Simulation summary

r²SCAN predicts that ZnGaAsS (space group #160) has a shear modulus μ of 42 GPa and a modulus of elasticity in tension of 106 GPa.
r2SCAN+rVV10 gives Ge3Te2Se (space group P3m1) a V/N of 25.7 Å³/atom.
r²SCAN predicts that SrPdCd2 (space group #63) has a formation energy of -0.52 eV per atom.
r²SCAN gives the (110) surface plane of quadruple perovskite SmCu3Fe4O12 a γ_surf of 1.12 J/m2.
PBEsol gives the (10-11) surface plane of Ta2CuGa3 (space group #194) a work function φ of 4.39 eV.
r2SCAN+rVV10 predicts that La5Te5S2 (space group C2/m) has a V/N of 33.2 Å³/atom.
a hydrogen-like model (on r2SCAN+rVV10's band mass) predicts that the point defect N_i in rock-salt lead selenide (space group #225) (remark: a hydrogen-like estimate) has a defect acceptor level above the valence band edge of 0.00 eV and a deepest defect level measured from the nearest band edge of 0.00 eV.
r²SCAN gives the (10-10) surface of BaPt3Cu2 (space group P6/mmm) a work function φ of 2.65 eV.
RPBE gives the (001) surface plane of BaAu11Zn (space group #12) a RPBE molecular adsorption energy of CO of -0.33 eV.
r²SCAN gives the (310) surface plane of Nb6C5 (space group #47) a γ_surf of 1.88 J/m2.
r²SCAN gives Zr8O2N3 (space group #12) a V/N of 14.8 Å³/atom.
HSE06 predicts that KPb2(CO3)2F (space group #194) has a computed min. direct gap of 4.90 eV and a computed Eg^SOC of 4.13 eV. Experimentally, it has a band gap of 3.9 eV (UV-vis absorption edge).
r²SCAN predicts that Ta2AlC MAX phase (space group P63/mmc) (no spin) has a formation energy of -0.59 eV per atom.
r²SCAN predicts that MnGaAl (space group #129) has a crystal density of 5.77 g/cm3, a ΔE vs. competing phases of 113 meV/atom, a cohesive energy (E_coh) of 3.34 eV per atom and a Fermi-level density of states of 0.32 per eV per atom.
r²SCAN gives TiRh4 (space group #87) a magnetization M of 0.00 μB/atom.
r²SCAN predicts that La2Pd2Ga (space group #127) has a formation energy of -0.83 eV per atom.
r²SCAN gives the (101) surface plane of Nb4CoSi (space group #124) (without spin polarization) a work function φ of 4.09 eV.
r²SCAN gives Ir3Ga5 (space group P-4n2) a magnetization M of 0.00 μB/atom.
HSEsol predicts that Cs10SbAsS8Cl4 (space group #44) has a formation energy of -1.34 eV per atom.
r²SCAN predicts that the (110) surface plane of Cu19Sn16 (space group #1) has a γ_surf of 0.86 J/m2.
r²SCAN predicts that a dilute Ru solute in Ti5MoN6 (space group C2/m) has a Ru solution enthalpy of 1.92 eV, an enthalpy of solution of Ru at saturation of 1.99 eV and a ΔV_rel(Ru) of -0.2 Å³.
r²SCAN predicts that Pt5ZnGa2 (space group #65) has an average formation energy E_f for a vacancy set of 0.82 eV.
r²SCAN gives the (10-10) surface of hcp Sc (space group P63/mmc) a non-dissociative H2O adsorption energy with the r2SCAN functional of -1.09 eV.
derived from HSE06, and from the study of self-trapping (r2SCAN, with the carrier's self-interaction removed), with any spin-orbit correction predicts that Mg4Sb2O9 (space group #165) has a computed bandgap with any SOC correction, minus the depth of the hole polaron level of 2.88 eV.
r²SCAN predicts that Al5O6(BO3) (space group #36) has a magnetization M of 0.00 μB/atom.
r²SCAN gives AlRu2O6 (space group P321) a formation energy of -1.70 eV per atom.
r²SCAN gives MgRh3 (space group #221) a crystal density of 9.74 g/cm3, a ΔE vs. competing phases of 71 meV/atom, a cohesive energy (E_coh) of 4.69 eV per atom and a Fermi-level density of states of 1.04 per eV per atom.
r2SCAN+rVV10 predicts that NdPtGa3 (space group #119) has an elongation of the Wulff shape of 1, a Wulff shape flatness of 1.09, a percentage area of the main crystallographic form in the equilibrium habit of 50 %, an average surface energy of the equilibrium crystal shape of 1.33 J/m2, a formation energy of a 5 nm nanoparticle of -0.625 eV per atom and a sphericity Ψ of the equilibrium particle shape of 0.95.
r²SCAN gives BaSrLa4Be2O10 (space group P21) a V/N of 13.7 Å³/atom.
PBEsol predicts that CdCN2 (space group R-3m) has a shear modulus μ of 24 GPa and a modulus of elasticity in tension of 67 GPa.
HSE06 predicts that HoSbTe3 (space group R3m) (remark: 4f levels left out) has a computed min. direct gap of 1.10 eV.
DD-r2SCANH with spin-orbit coupling gives ScIn3S6 (space group #146) a computed bandgap energy of 2.67 eV.